Simulation summary

Task: estimate the HSE06+D3(BJ) result for rhombohedral antimony tritelluride (uniaxially strained by -0.8% along [1-100]).
Answer: V/N 30 A^3/atom
When unstrained Sb2Te3 (R-3m) is measured, the volume is 31.24 Å³/atom (diffraction).

Task: estimate the HSE06 result for Sb4AlNAs4 in I-4 (+0.5% uniaxial strain along [110]).
Answer: V/N 25 A^3/atom

Q: What does PBEsol give for Co2Fe3 in C2/m (-1.2% isotropic strain within the (001) plane)?
A: The V/N is 11 A^3/atom.

Q: What does PET-OMAD-S (machine-learned potential) give for Zr6Ta3Ir2Rh in Cmmm?
A: The V/N is 18 A^3/atom.

Task: estimate the r²SCAN+SOC result for YSc2Al6 in P6/mmm.
Answer: V/N 19 A^3/atom

Q: What does r2SCAN give for YAl2 in P63/mmc?
A: The V/N is 20 A^3/atom.

Task: estimate the HSE06 result for Sc2CuO4 in P4/ncc (remark: not the ground state).
Answer: V/N 11 A^3/atom

Task: estimate the PBEsol result for KBaTa2O6 in Fm-3m.
Answer: V/N 13 A^3/atom

Task: estimate the HISS result for Ag3SO4F in P-43m (external pressure of 16 GPa).
Answer: V/N 12 A^3/atom

Q: What does r2SCAN give for Fe2Co2NiPt3 in Fmmm?
A: The V/N is 13 A^3/atom.

Task: estimate the r²SCAN+D3(BJ) result for ordered GaTe0.5S0.5 in P63mc (+0.8% isotropic strain within the (0001) plane).
Answer: V/N 26 A^3/atom

Task: estimate the HSE06 result for Ta4Au in I4/m.
Answer: V/N 18 A^3/atom